Calculations on a freestanding sheet of NiS6F2 (C2/m) (1 layer) with r²SCAN+rVV10 (remark: not the ground state) yield a largest single-site spin moment (m_max) of 1.632 μB. With HSE06+D3, we obtain for HfSe3 (P21/m) a cell volume per atom of 24 Å³ per atom. Calculations on the (10-10) surface of NaTl2CrCl6 (P-3m1) (11.9 Å film) with HSE06 yield a net spin moment of 0.3 μB per atom. With PBEsol, we obtain for the (0001) surface of Fr3As (P63/mmc) (17.0 Å film) (remark: doubtful) a work function of 1.7 eV. Calculations on the point defect Cs_Ba in BaCu2O2 (I41/amd) (1 in 6) with HSE06 yield a calculated largest spacing between adjacent energy levels near the Fermi level of 1.781 eV, a calculated gap between the highest occupied and lowest unoccupied levels of 0.700 eV, a total spin moment per cell of 1 μB and a largest single-site spin moment (m_max) of 0.209 μB. Calculations on Fe2NiGa (I4/mmm) with PBEsol yield a cell volume per atom of 11 Å³ per atom. Experiment gives Fe2NiGa (Fm-3m) a volume of 12.07 Å³/atom (diffraction). Calculations on Cu2CdSnTe4 (Fmm2) with SG4 yield a cell volume per atom of 29 Å³ per atom. With PET-OMat-S (machine-learned potential), we obtain for a (10-11)-oriented MgMn2F6 surface (R-3) (9.2 Å film) a surface energy per unit area of 0.4 J m⁻². Calculations on Ta3V3Si2 (R32) with PBEsol yield a formation energy per atom of -0.4 eV atom⁻¹. Calculations on SrCaAg (P-1) with OFR2 yield a DOS within ~0.4 eV of EF of 0.816 states/eV per atom. Calculations on BaSiTe3 (P-1) with PBEsol yield a cell volume per atom of 35 Å³ per atom. Calculations on the (11-20) surface of BeZnTe2 (P3m1) (8.2 Å film) with r²SCAN+rVV10 yield an ionization energy of 5.7 eV. With PBEsol+DMFT, we obtain for the (001) surface of CoSe2 (Fd-3m) (4.8 Å film) a largest paramagnetic-state d-shell local moment at long times of 0.195 μB, a largest instantaneous d-shell moment m_inst of 1.469 μB and a quasiparticle mass enhancement 1/Z of 1.237. Calculations on the neutral point defect Vac_Sc (next to 8 Mg and 6 Sc) in CaMg5Sc4 (P4/mmm) (40-atom cell, from the pure elements) with PET-MAD-S 1.6 (machine-learned potential) yield an E_f of 1.4 eV. Calculations on As substituting for Se (site 2 of 3) in Zn5S2Se3 (Cm) (1 in 9) with HSE06 yield a calculated largest spacing between adjacent energy levels near the Fermi level of 2.092 eV and a calculated gap between the highest occupied and lowest unoccupied levels of 0.000 eV. As measured, ZnS0.4Se0.6 (alloy, F-43m) has a band gap of 2.83 eV (film, optical transmittance). Calculations on Hf substituting for Ta in Ca2Ta2O7 (C2/m) (1 in 6) with HSE06 yield a unit-cell edge length a of 6.720 Å, a unit-cell parameter b of 9.749 Å, a lattice parameter c of 5.571 Å, a doped-site bond distance d_avg, averaged over the 4 nearest neighbours of 1.974 Å and a relative variation of the volume per atom of 1.284 %.